DFT results

At the r2SCAN+rVV10 level, GaCuTeSe [I212121] shows a rms displacement at 298 K (Te, a) of 0.098 Å, a rms displacement at 298 K (Te, b) of 0.101 Å, a rms displacement at 298 K (Te, c) of 0.099 Å, a rms displacement at 298 K (Se, a) of 0.100 Å, a rms displacement at 298 K (Se, b) of 0.100 Å and a rms displacement at 298 K (Se, c) of 0.100 Å.

At the HSE06 + SOC level, n-type carriers in HfCu4S4 [I-42m] shows a Seebeck coefficient at 600 K (doping 1e+18 per cm³) of -608 μV/K, a Seebeck coefficient at 600 K (doping 1e+19 per cm³) of -411 μV/K, a Seebeck coefficient at 600 K (doping 1e+20 per cm³) of -222 μV/K and a Seebeck coefficient at 600 K (doping 1e+21 per cm³) of -86 μV/K.

At the DFT (r2SCAN) level, Y7LuO12 [I212121] (for T = 600 K) shows a lattice thermal conductivity of 5.1 W/(m K), an isotopically pure lattice thermal conductivity of 5.1 W/(m K), a lattice thermal conductivity in 100 nm grains of 3.4 W/(m K), a lattice thermal diffusivity of 1.9 mm²/s, an isochoric heat capacity of 2.64 MJ/(m³ K) and a heat capacity weighted anharmonic linewidth percent of frequency of 3.0.

According to r2SCAN+U, MnPO4F [P-1] (for T = 600 K) has a cubic forces at classical thermal displacements percent of harmonic of 20, a four phonon percent of heat carrying phonons scattering of 15 and a tunnelling percent of conductivity of 10.

According to r2SCAN+U, ZrNiBi2O6 [P21/c] has a rms displacement along one axis at 0 K (Bi) of 0.034 Å, a rms displacement along one axis at 0 K (Ni) of 0.040 Å, a rms displacement along one axis at 0 K (Zr) of 0.034 Å and a rms displacement along one axis at 0 K (O) of 0.060 Å.

According to DFT (r2SCAN), Pd2ZrMgSb2 [I-42d] has a highest phonon frequency of 234 cm-1, a highest longitudinal phonon frequency at gamma of 228 cm-1, a mean phonon frequency of 154 cm-1, a Debye temperature of the mean phonon frequency of 295 K, a widest phonon gap of 10 cm-1 and a zero point energy of 28.6 meV/atom.

According to r2SCAN+U, AgNiAuO4 [Imma] has a states at Fermi level with spin-orbit coupling of 0.37 per eV per atom.

According to DFT (r2SCAN), Ag3SbS4 [Pmn21] has a formation energy of -0.2 eV/atom.

At the DFT (r2SCAN) level, Cs4Mg3H10 [Cmce] shows a static dielectric constant of 8.

According to r2SCAN + SOC, SrIrIn4 [Pmma] (remark: The undoped crystal's own electrons and holes change the coefficient by 10 μV/K or more up to 10²¹ per cm³ at 300 K, up to 10²¹ at 600 K and up to 10²¹ at 900 K, and the second set's often at heavier doping and lower temperature too. Those values hang on the overlap, and on giving electrons and holes the same relaxation time. HSE06 gives these bands no gap) has a undoped carriers of each sign (300 K) of 3.1e+21 per cm³, a undoped carriers of each sign (600 K) of 3.1e+21 per cm³ and a undoped carriers of each sign (900 K) of 3.2e+21 per cm³.

At the HSE06 + SOC level, n-type carriers in Pd3Sr2O8 [R-3m] shows a Seebeck coefficient at 600 K (doping 1e+18 per cm³) of -765 μV/K, a Seebeck coefficient at 600 K (doping 1e+19 per cm³) of -566 μV/K, a Seebeck coefficient at 600 K (doping 1e+20 per cm³) of -368 μV/K and a Seebeck coefficient at 600 K (doping 1e+21 per cm³) of -167 μV/K.

At the r2SCAN and r2SCAN+rVV10 level, PtS2 (platinum disulphide) [R-3m] shows a highest polar longitudinal frequency of 333 cm-1.

According to r2SCAN + SOC, cadmium germanium diphosphide chalcopyrite has a undoped Seebeck coefficient (a, 900 K) of -362 μV/K and a undoped Seebeck coefficient (c, 900 K) of -325 μV/K.

According to DFT (r2SCAN), MoO3 (molybdic anhydride) [P63] has an electron Frohlich coupling of 1.63, an electron polaron binding of 140 meV, an electron polaron mass of 1.6 m_e, a hole Frohlich coupling of 3.33 and a mean longitudinal polar phonon of 84 meV.

At the DFT (r2SCAN) level, GaNd3O6 [Cmc21] shows a mean on site force constant (Nd) of 225 N/m, a mean on site force constant (Ga) of 349 N/m and a mean on site force constant (O) of 171 N/m.

According to DFT (r2SCAN), NiAg2GeS4 [P1] has a mean on site force constant (Ag) of 47 N/m, a mean on site force constant (Ni) of 125 N/m, a mean on site force constant (Ge) of 230 N/m and a mean on site force constant (S) of 140 N/m.

At the r2SCAN and r2SCAN+rVV10 level, NbOBr2 (niobium oxydibromide) [C2] shows a highest polar longitudinal frequency of 837 cm-1.

At the hybrid DFT (HSE06) level, Magnéli phase Ti9O17 shows an electronic permittivity of 6.56, a refractive index of 2.56, a birefringence of 0.537, a reflectance below the gap of 0.192 and an electronic polarisability of 42.8 Å³ per formula unit.

According to r2SCAN+rVV10, BiTeI (bismuth tellurium iodide) [P3m1] (remark: without LO-TO splitting) has a highest zone-center phonon of 153 cm-1. In the lab, it shows a highest zone-centre phonon of 150 cm⁻¹ (trigonal layered ambient-pressure phase, single crystal, polarised Raman spectroscopy).

At the DFT (r2SCAN) level, Pt2SeS [P-4m2] shows an electronic permittivity of 13.5, an ionic permittivity of 1.34, a refractive index of 3.68, a birefringence of 0.825, a reflectance below the gap of 0.328 and an electronic polarisability of 15.5 Å³ per formula unit.

At the r2SCAN+rVV10 and r2SCAN level, Ba4BiPO [I4mm] (remark: signs depend on the cell's orientation) shows a piezoelectric stress coefficient (e15) of -0.05 C/m², a piezoelectric stress coefficient (e31) of -0.04 C/m² and a piezoelectric stress coefficient (e33) of 0.23 C/m².

According to DFT (r2SCAN), Cu2CdSiSeS3 [Cm] (remark: signs depend on the cell's orientation) has a Pockels coefficient (r51) of -1.83 pm/V, a Pockels coefficient (r13) of -1.44 pm/V, a Pockels coefficient (r42) of 1.31 pm/V, a Pockels coefficient (r23) of 0.78 pm/V, a Pockels coefficient (r11) of -0.50 pm/V and a Pockels coefficient (r33) of -0.42 pm/V.

According to DFT (r2SCAN), LaZrO2N [Pnma] (at 300 K) has a lattice thermal conductivity within one 100 nm grain (a) of 2.4 W/(m K), a lattice thermal conductivity within one 100 nm grain (b) of 3.2 W/(m K) and a lattice thermal conductivity within one 100 nm grain (c) of 2.4 W/(m K).

According to DFT (r2SCAN), chalcopyrite CuGaS2 [I-42d] has a rms displacement along one axis (S, 0 K) of 4.8 pm, a rms displacement along one axis (S, 300 K) of 8.6 pm, a rms displacement along one axis (Cu, 0 K) of 5.2 pm, a rms displacement along one axis (Cu, 300 K) of 11.6 pm, a rms displacement along one axis (Ga, 0 K) of 4.2 pm and a rms displacement along one axis (Ga, 300 K) of 8.8 pm.